When Co1 Mo1 O6 Sr2 (Fm$\bar{3}$m) (pressure: 2 GPa) is calculated with GGA-PBEsol (remark: doubtful), the magnetization M is 0.30 μB/atom. We ran GGA-PBE on hexagonal Cu<sub>2</sub>OSe (P-6m2, #187) (pressure: 6 GPa) and found that its magnetization M is 0.05 μB/atom. When NiPt (R-3m) is calculated with r²SCAN, the magnetization M is 0.56 μB/atom. In experiments on NiPt (disordered, Fm-3m), the saturation moment per atom is 0.25 μB (disordered, vibrating sample magnetometer). We ran WC on monoclinic NiFe (C2/m, #12) (uniaxial strain ε = +0.8% along [001]) and found that its magnetization M is 1.62 μB/atom. When unstrained Fe0.5Ni0.5 (alloy, Fm-3m) is measured, the saturation moment per atom is 1.69 μB (experimental value quoted from Swartzendruber et al.). When tetragonal YAgVO<sub>4</sub> (P4/nmm, #129) is calculated with PBE+U, the magnetization M is 0.04 μB/atom. When CsNaNiO2 (C2/m) is calculated with PBE+U, the magnetization M is 0.00 μB/atom. When trigonal EuCd<sub>2</sub>Sb<sub>2</sub> (P-3m1, #164) (pressure: 6 GPa) is calculated with GGA-PBE, the magnetization M is 1.40 μB/atom. In the lab, EuCd2Sb2 (trigonal, P-3m1) at ambient pressure shows a saturation moment per atom of 1.4 μB (single crystal, in a saturating field, 2 K, isothermal magnetisation). We ran r²SCAN on tetragonal AgNdO<sub>2</sub> (I4<sub>1</sub>/amd, #141) and found that its magnetization M is 0.75 μB/atom. We ran optB88-vdW on cubic FeIr<sub>3</sub> (Pm-3m, #221) (remark: not the ground state) and found that its magnetization M is 0.76 μB/atom. We ran GGA-PBEsol on rhombohedral Fe<sub>3</sub>Rh (R-3m, #166) and found that its magnetization M is 2.06 μB/atom. When Fe0.75Rh0.25 (alloy) is measured, the saturation moment per atom is 2.39 μB (0 K). We ran r²SCAN on Fe3CoPt3Ni5 (Pmm2) (+3% biaxial strain in the (001) plane) and found that its magnetization M is 1.37 μB/atom. When hexagonal CuIn<sub>2</sub>SnO<sub>6</sub> (P-6m2, #187) is calculated with HSE, the magnetization M is 0.11 μB/atom. When Mn2Zn3Ga2 (Pnma) is calculated with GGA-PBE, the magnetization M is 0.77 μB/atom. When cubic Eu<sub>3</sub>GaO (Pm-3m, #221) (uniaxial [111] strain of +3%, laterally clamped) is calculated with GGA-PBE, the magnetization M is 4.24 μB/atom. We ran r²SCAN on tetragonal FePdB<sub>2</sub> (I-4m2, #119) and found that its magnetization M is 0.36 μB/atom. When orthorhombic CrSb (Cmcm, #63) is calculated with LDA, the magnetization M is 1.30 μB/atom. When orthorhombic GdScSb<sub>4</sub> (Amm2, #38) is calculated with GGA-PBE, the magnetization M is 1.15 μB/atom. When cubic Eu<sub>3</sub>Pd<sub>20</sub>As<sub>6</sub> (Fm-3m, #225) is calculated with PBE+U, the magnetization M is 0.73 μB/atom. We ran GGA-PBEsol on monoclinic VSiC<sub>2</sub> (Pm, #6) and found that its magnetization M is 0.04 μB/atom. When trigonal CuFeOTe (P3m1, #156) is calculated with GGA-PBE (remark: not the ground state), the magnetization M is 1.01 μB/atom. We ran GGA-PBEsol on a 2D form of ordered FeSe<sub>0.5</sub>Te<sub>0.5</sub> and found that its magnetization M is 0.90 μB/atom. When orthorhombic TiCoCu<sub>2</sub> (Pmmm, #47) is calculated with PW91, the magnetization M is 0.11 μB/atom. When FeNbAs2Cl2 (P-6m2) (spins alternating (10-10) planes) is calculated with GGA-PBE, the magnetization M is 0.00 μB/atom. When Co2Ag3Cu (P2/m) is calculated with LDA, the magnetization M is 0.58 μB/atom. When trigonal VSi<sub>4</sub>C<sub>4</sub>Sn (P3m1, #156) is calculated with r²SCAN, the magnetization M is 0.30 μB/atom. We ran GGA-PBEsol on WFe2 (P63/mmc) (on the lattice of TiFe2) (remark: doubtful) and found that its magnetization M is 0.38 μB/atom. We ran r²SCAN on triclinic VNbO<sub>2</sub>F<sub>3</sub> (P-1, #2) and found that its magnetization M is 0.00 μB/atom. We ran GGA-PBEsol on β-FeB (Pnma) (-0.8% biaxial strain in the (001) plane) and found that its magnetization M is 0.56 μB/atom. Measurements on unstrained FeB (FeB type, Pnma) find a saturation moment per atom of 0.56 μB (bulk magnetic measurements). We ran optB88-vdW on fct FePt (biaxial ε<sub>∥</sub> = +1.5%, (001) plane) and found that its magnetization M is 1.69 μB/atom. Experimentally, unstrained FePt (P4/mmm) has a net moment of 1.7 μB/atom. When rhombohedral CaNiV<sub>3</sub>O<sub>8</sub> (R-3m, #166) is calculated with r²SCAN, the magnetization M is 0.38 μB/atom. We ran r²SCAN on cubic perovskite BaRuO<sub>3</sub> (uniaxial strain ε = +2% along [111]) (remark: doubtful) and found that its magnetization M is 0.46 μB/atom. In experiments on unstrained BaRuO3 (3C cubic perovskite, Pm-3m), the saturation moment per atom is 0.16 μB. We ran GGA-PBE on monoclinic Mg<sub>3</sub>Cu<sub>5</sub>O<sub>8</sub> (Pm, #6) and found that its magnetization M is 0.13 μB/atom.